Computed values

Q: What does SG4 give for α-PbO2-type germanium dioxide?
A: The volume is 9.2 Å³ per atom.
As measured, GeO2 (P42/mnm) has a volume of 9.26 Å³/atom (diffraction).

Task: estimate the rSCAN result for Ta3Sb (space group Pm-3m).
Answer: volume 18.5 Å³ per atom
Experimentally, Ta3Sb (Pm-3n) has a volume of 18.24 Å³/atom (diffraction).

Task: estimate the optB88-vdW result for B2 nickel monoaluminide (space group Pm-3m) (+1% axial strain in the [110] direction).
Answer: volume 12.1 Å³ per atom
Experimentally, unstrained NiAl (Pm-3m) has a volume of 11.96 Å³/atom (diffraction).

Task: estimate the LDA result for RuAl2 (space group Fddd) (+0.5% biaxial strain in the (100) plane).
Answer: volume 13.5 Å³ per atom

Q: What does r²SCAN+D3(BJ) give for PtCl3I (space group C2/m) (biaxial ε_∥ = -2.4%, (001) plane)?
A: The volume is 24.7 Å³ per atom.

Task: estimate the mBEEF result for ZrIrGe (space group P-6m2).
Answer: volume 16.4 Å³ per atom

Task: estimate the PBEsol+D3(BJ) result for LaAgMgIn4 (space group P4/mmm).
Answer: volume 23.5 Å³ per atom

Task: estimate the SCAN+rVV10 result for SiO2 (space group I-42d) (+3% uniaxial strain along [110]).
Answer: volume 15.1 Å³ per atom
Experimentally, unstrained SiO2 (P3221) has a volume of 12.56 Å³/atom (diffraction).

Q: What does r²SCAN+D3(BJ) give for Mg2ZrO4 (space group Imma)?
A: The volume is 11.7 Å³ per atom.

Task: estimate the r2SCAN result for Zr2CuAl (space group Pmmm).
Answer: volume 18.1 Å³ per atom

Q: What does LDA give for SnSi6C (space group P-42m)?
A: The volume is 18.2 Å³ per atom.

Task: estimate the PBEsol result for carbon dioxide (space group Cc).
Answer: volume 7.9 Å³ per atom
In the lab, CO2 (Pa-3) shows a volume of 14.82 Å³/atom (150 K, diffraction).

Q: What does r2SCAN give for K3Ta2PO9 (space group P-3m1)?
A: The volume is 11.2 Å³ per atom.

Q: What does PBEsol+D3(BJ) give for ZnAsS3 (space group C2/m) (biaxial ε_∥ = +1%, (001) plane)?
A: The volume is 19.4 Å³ per atom.

Q: What does PBEsol give for BaIrZnIn (space group R3m)?
A: The volume is 25.2 Å³ per atom.

Q: What does OFR2 give for Ti2Mo2N3 (space group I4/mmm)?
A: The volume is 10.6 Å³ per atom.

Q: What does PET-OMat-S (machine-learned potential) give for Mg2ScCu (space group P4mm)?
A: The volume is 19.8 Å³ per atom.

Task: estimate the LDA result for Ta2SiB (space group P63/mmc).
Answer: volume 13.8 Å³ per atom

Q: What does PBEsol give for indium monotelluride (space group Immm)?
A: The volume is 28.9 Å³ per atom.
Experimentally, InTe (Fm-3m) has a volume of 29.22 Å³/atom (diffraction).

Task: estimate the HSE06 result for PdCd (space group P4/mmm).
Answer: volume 17.1 Å³ per atom
Experimentally, it has a volume of 16.64 Å³/atom (diffraction).

Q: What does PBEsol give for SrMgZn2Ge2 (space group P-3m1)?
A: The volume is 20.2 Å³ per atom.

Q: What does PBEsol give for SnB2TiO6 (space group R-3)?
A: The volume is 11.0 Å³ per atom.

Task: estimate the HSE06 result for LuCoC2 (space group Amm2).
Answer: volume 11.3 Å³ per atom

Q: What does r²SCAN+rVV10 give for AgNiAu3Sn (space group R3m)?
A: The volume is 17.8 Å³ per atom.